ordered Sn0.5Ge0.5 (P6_3mc)
functional: r²SCAN
Voigt–Reuss–Hill shear modulus: 36.18 GPa
modulus of elasticity (Hill average): 88.96 GPa
elastic stiffness c11: 108.1 GPa
elastic stiffness c12: 33.44 GPa
elastic stiffness c13: 21.16 GPa
elastic stiffness c33: 125.9 GPa

Ni2PdPt (I4/mmm)
functional: EAM (force field)
Voigt–Reuss–Hill shear modulus: 55.73 GPa
modulus of elasticity (Hill average): 153.0 GPa
elastic stiffness c11: 250.0 GPa
elastic stiffness c12: 166.7 GPa
elastic stiffness c13: 183.6 GPa
elastic stiffness c33: 229.8 GPa

ordered AlP0.5As0.5 (R3m)
functional: PET-OMat-S (machine-learned potential)
Voigt–Reuss–Hill shear modulus: 42.71 GPa
modulus of elasticity (Hill average): 107.4 GPa
elastic stiffness c11: 138.2 GPa
elastic stiffness c12: 45.53 GPa
elastic stiffness c13: 36.98 GPa
elastic stiffness c33: 147.8 GPa

spinel Al2Se4Zn
functional: PBE
Voigt–Reuss–Hill shear modulus: 34.35 GPa
modulus of elasticity (Hill average): 88.02 GPa
elastic stiffness c11: 92.75 GPa
elastic stiffness c12: 54.29 GPa
elastic stiffness c44: 50.62 GPa

ordered NiGe0.25Si0.75 (P2_1)
functional: MACE-MPA-0 (machine-learned potential)
Voigt–Reuss–Hill shear modulus: 69.58 GPa
modulus of elasticity (Hill average): 181.9 GPa
isotropic Poisson ratio (VRH): 0.307
speed of sound (longitudinal, polycrystalline): 6.190 km/s
vt (polycrystal): 3.268 km/s
θD^el: 469.0 K

CNNbTi (P3m1)
functional: PET-OMat-S (machine-learned potential)
Voigt–Reuss–Hill shear modulus: 108.7 GPa
modulus of elasticity (Hill average): 284.9 GPa
elastic stiffness c11: 444.8 GPa
elastic stiffness c12: 153.1 GPa
elastic stiffness c13: 106.2 GPa
elastic stiffness c33: 648.6 GPa
expt.: CNNbTi (alloy, Fm-3m): Young's modulus 460 GPa (sound velocity)

TiNi5 (F-43m)
functional: MACE-MPA-0 (machine-learned potential)
Voigt–Reuss–Hill shear modulus: 87.62 GPa
modulus of elasticity (Hill average): 228.3 GPa
elastic stiffness c11: 289.3 GPa
elastic stiffness c12: 144.8 GPa
elastic stiffness c44: 99.67 GPa
isotropic Poisson ratio (VRH): 0.303

ordered Cd0.5Hg0.5S (P-4m2)
functional: r²SCAN
Voigt–Reuss–Hill shear modulus: 15.74 GPa
modulus of elasticity (Hill average): 43.41 GPa
elastic stiffness c11: 87.32 GPa
elastic stiffness c12: 38.37 GPa
elastic stiffness c13: 53.97 GPa

RuPt3Ni4Si8 (Pm)
functional: PET-OMat-S (machine-learned potential)
Voigt–Reuss–Hill shear modulus: 59.46 GPa
modulus of elasticity (Hill average): 159.8 GPa
isotropic Poisson ratio (VRH): 0.344
speed of sound (longitudinal, polycrystalline): 5.360 km/s
vt (polycrystal): 2.613 km/s
θD^el: 365.7 K

Ge2MoSi4W2 (Cm)
functional: PET-OMAD-S (machine-learned potential)
Voigt–Reuss–Hill shear modulus: 153.5 GPa
modulus of elasticity (Hill average): 366.7 GPa

zinc-blende GaAs (F-43m)
functional: PBE
Voigt–Reuss–Hill shear modulus: 40.52 GPa
modulus of elasticity (Hill average): 99.42 GPa
elastic stiffness c11: 99.11 GPa
elastic stiffness c12: 41.44 GPa
elastic stiffness c44: 50.89 GPa
expt.: shear modulus 46.6 GPa, Young's modulus 117 GPa, C11 118.77 GPa (β-ZnS type, single crystal, 298 K), C12 53.8 GPa (cubic, single crystal), C44 59.44 GPa (β-ZnS type, single crystal, 298 K)

V4S7Se (R3m)
functional: SevenNet-l3i5 (machine-learned potential)
Voigt–Reuss–Hill shear modulus: 10.02 GPa
modulus of elasticity (Hill average): 27.36 GPa
elastic stiffness c11: 54.69 GPa
elastic stiffness c12: 31.36 GPa
elastic stiffness c13: 19.29 GPa
elastic stiffness c33: 54.64 GPa

Tl4GeSnF12 (P-3m1)
functional: MACE-MPA-0 (machine-learned potential)
Voigt–Reuss–Hill shear modulus: 7.56 GPa
modulus of elasticity (Hill average): 20.62 GPa
elastic stiffness c11: 40.61 GPa
elastic stiffness c12: 25.14 GPa
elastic stiffness c13: 15.83 GPa
elastic stiffness c33: 34.50 GPa

Cu (Fm-3m)
functional: PET-OMat-S (machine-learned potential)
Voigt–Reuss–Hill shear modulus: 48.87 GPa
modulus of elasticity (Hill average): 131.8 GPa
isotropic Poisson ratio (VRH): 0.349
speed of sound (longitudinal, polycrystalline): 4.846 km/s
vt (polycrystal): 2.336 km/s
θD^el: 343.6 K
expt.: shear modulus 44 GPa (fcc), Young's modulus 123 GPa (approximate), Poisson's ratio 0.34 (fcc, 298 K), longitudinal speed of sound 4.7 km/s (polycrystal, 293 K), transverse speed of sound 2325 m/s (293 K), Debye temperature 315 K (3-layer polytype, calorimetric, Debye curve fitted where Cm = half of 3R)

ordered Cd0.5Hg0.5S0.25Se0.25Te0.5 (Pmm2)
functional: Stillinger-Weber (force field)
Voigt–Reuss–Hill shear modulus: 20.42 GPa
modulus of elasticity (Hill average): 53.79 GPa
isotropic Poisson ratio (VRH): 0.317
speed of sound (longitudinal, polycrystalline): 3.326 km/s
vt (polycrystal): 1.722 km/s
θD^el: 184.9 K

C2SiTa (P6_3mc)
functional: PET-MAD-S 1.6 (machine-learned potential)
Voigt–Reuss–Hill shear modulus: 109.8 GPa
modulus of elasticity (Hill average): 280.1 GPa
elastic stiffness c11: 367.8 GPa
elastic stiffness c12: 91.89 GPa
elastic stiffness c13: 131.0 GPa
elastic stiffness c33: 438.4 GPa